First-principles data

Formula	Space group	Case	Method	Remark	Result	measured
dyscrasite (Ag3Sb)	Pmm2, #25	+1% isotropic strain within the (001) plane	PBEsol	-	volume 19 Å^3/atom	unstrained Ag3Sb (Pmm2): volume = 18.93 Å³/atom (diffraction)
2H-WSe2	P63/mmc	+3.6% biaxial strain in the (0001) plane	optB88-vdW	-	volume 23 Å^3/atom	unstrained WSe2 (P63/mmc): volume = 20.15 Å³/atom (diffraction)
ZrGe5N8	R-3m, #166	-	PBE	-	electron effective mass 0.10 m_0	-
VS2	Pbcn, #60	-	PBEsol	-	formation energy from the elements -0.9 eV atom⁻¹	-
Pt4GeSi3	Pm	+1% biaxial strain in the (001) plane	PET-OMAD-S (machine-learned potential)	-	volume 15 Å^3/atom	-
Ba2LaAg3O7	Pmmm, #47	-	PBEsol	-	ρ_calc 6.984 g/cm³; mean nearest-neighbour distance 2.206 angstrom; a-axis length 4.005 angstrom; cell length b 4.163 angstrom; unit-cell parameter c 12.11 angstrom; first-shell ⟨d⟩ at the Ag site 2.091 angstrom	-
La2Au4GaSb	R-3m	+2.4% biaxial strain in the (10-10) plane	PW91	-	computed band gap 0.0 eV	-
Ta6NbC7	Immm	+1% biaxial strain in the (001) plane	MACE-MPA-0 (machine-learned potential)	-	volume 11 Å^3/atom	-
GeTi3O8	P312, #149	under uniaxial strain of -4.5% in the [0001] direction	HSE06	-	computed direct band gap 5.262 eV	-
Mg6ZnS7	R-3m, #166	-	WC	-	electron effective mass 0.39 m_0	-
MoPt5	Cm, #8	+1% isotropic strain within the (001) plane	MEAM (force field)	-	volume 15 Å^3/atom	-
VO2	Fm-3m, #225	-	PBEsol	-	ρ_calc 5.317 g/cm³; mean nearest-neighbour distance 2.034 angstrom; a-axis length 4.697 angstrom; smallest separation between any vanadium atom and another atom 2.034 angstrom	VO2 (monoclinic, P21/c): density = 4.65 g/cm³ (X-ray density)
PbGeCSi	P3m1, #156	-	PET-OMAD-S (machine-learned potential)	-	bulk modulus 79 GPa	-
ZnNb2Se6	P42/mnm, #136	at 8 GPa	PBE	-	a-axis length 6.009 angstrom; unit-cell parameter c 10.85 angstrom; ρ_calc 6.147 g/cm³; mean nearest-neighbour distance 2.480 angstrom; min. Zn–1NN distance 2.420 angstrom; maximum first-shell bond length around zinc 2.554 angstrom	-
NaLiSO	P3m1, #156	-	PBE	doubtful: the gap is so narrow that the bands may be inverted	electron effective mass 0.55 m_0	-
LiAsO3	R3m, #160	-	SevenNet-l3i5+D3(BJ) (machine-learned potential)	doubtful: it relaxed to a cell whose proportions differ from the given one's by over 8%	volume 10 Å^3/atom	LiAsO3 (R-3): volume = 9.48 Å³/atom (diffraction)